Simulation summary

## Ga2SeS, neutral S-on-Se antisite in a sheet, 32-atom cell
HSE results
theoretical widest gap near the Fermi level: 3.193 eV
theoretical gap between filled and empty levels: 3.193 eV

## cubic Laves phase Ir2Y, neutral vacant Y site (Va_Y), 24-atom supercell, Y-rich conditions
MACE-MPA-0 (machine-learned potential) results
formation energy: 3.67 eV

## CdBeSeTe (P3m1), (11-20) surface, 12.5 Å film
PBE0@PBE results
electron affinity: 3.35 eV

## MgGaInO4 (R3m, rhombohedral), neutral vacant Ga site (Va_Ga), 28-atom supercell
GGA-PBEsol results
net spin moment of the cell: 3.001 μB
largest spin moment on one atom: 0.517 μB

## AlGaIn4P6 (Cm, monoclinic)
PET-OMAD-S (machine-learned potential) results
bulk modulus: 70 GPa

## La8O4SeS7 (Pm, monoclinic)
GGA-PBEsol results
mean distance from S to its 3 nearest neighbours: 2.876 Å
mean distance from Se to its 3 nearest neighbours: 3.041 Å

## Mg7Li (P-6m2, hexagonal), Mg-site Zn (Zn_Mg) (site 1 of 4), substituted fraction x = 1/28
GGA-PBEsol results
density of states within about 0.4 eV of the Fermi level: 0.385 states/eV per atom

## titanium orthosilicate (F-43m, cubic), O-site F (F_O), 25% F substitution
HSE results
net spin moment of the cell: 1 μB
largest spin moment on one atom: 0.657 μB

## antimony telluride (Pnma, orthorhombic), 2D sheet, 2-layer
PBE+D3 results
ionization energy: 4.75 eV

## rhombohedral bismuth triiodide, 2D sheet, 4-layer
HSE06+D3(BJ) results
theoretical band gap: 3.05 eV
observed: BiI3 (6-layer polytype, R-3): band gap = 2.8 eV (film, 1 layer, scanning tunnelling spectroscopy)

## Al2CoRu (P4/mmm, tetragonal), (110) facet, 6.2 Å thick
GGA-PBE results
work function: 4.79 eV

## vanadium dioxide(R), (100) facet, 4.5 Å thick
GGA-PBEsol results
work function: 5.41 eV
observed: VO2 (P21/c): work function = 4.81 eV